compound; symmetry; system; measured; functional; result
ThZn2; P6/mmm; (10-12) surface; -; GGA-PBE; surface formation energy 1.19 J m⁻²
F–Si(O)–Si–Br dimers at +2% strain; -; -; -; GGA-PBE; "combined strain and steric hindrance energy 0.82 eV per dimer; ionization energy E_I 5.87 eV"
Ba3GeO; Pm-3m; (100) surface; -; GGA-PBE; surface formation energy 0.48 J m⁻²
tetragonal Pt2KGe2; I4/mmm; -; -; GGA-PBE; V/N 23.3 Å³ per atom
monoclinic Zr2Hf; C2/m; -; -; r²SCAN; V/N 22.7 Å³ per atom
CsMgCl3; P63/mmc; -; band gap = 8.5 eV; DD-r2SCANH with spin-orbit coupling; calculated bandgap 8.87 eV
+2% strained Pt3Ir/Ru/Ir(111) surface at 50 °C; -; -; -; VASP (RPBE); "d-band centroid -2.50 eV; lowest energy of exchange with the subsurface layer 0.23 eV; energy of CO adsorption -1.63 eV; metal–CO stretching frequency for on-top CO 490 cm-1; stretching frequency ν(C–O) for top-site CO 2045 cm-1"
monoclinic Re3B; C2/m; -; -; GGA-PBEsol; formation enthalpy -0.23 eV/atom
tetragonal Ti2NdCsO6; P4/mmm; -; -; GGA-PBEsol; formation enthalpy -3.04 eV/atom
BaLa2Al2Si2; Immm; (001) surface; -; PET-MAD; "transition-state energy E_TS for dissociative adsorption of NH3 (ML force field for both relaxation and energies) -0.23 eV; ΔE_ads of undissociated NH3 (relaxed and computed with an ML potential) -0.79 eV; co-adsorption energy of neighbouring NH3 fragments from a machine-learning interatomic potential at its own optimised geometries -1.36 eV"
tetragonal TiYSi; P4/nmm; -; -; r²SCAN; formation enthalpy -0.74 eV/atom
monoclinic Ti4N5; C2/m; -; -; GGA-PBE; "mass density 4.62 g/cc; formation energy with respect to competing phases 33 meV per atom; cohesive energy per atom 6.77 eV/atom; total density of states (TDOS) at E_F 0.22 per eV per atom"
AlN: AlN with 5 N added, in charge state +2, structure b4b699; -; -; -; r²SCAN; ΔE vs. initial structure -1.10 eV
BaCuScTe3; Cmcm; -; -; HSE; calculated direct gap E_g^dir 1.25 eV
ZnBeS2; R3m; -; -; r2SCAN+rVV10; net spin moment 0.00 μB per atom
tetragonal CaCs2Cl4; I4/mmm; -; -; r2SCAN+rVV10; formation enthalpy -2.58 eV/atom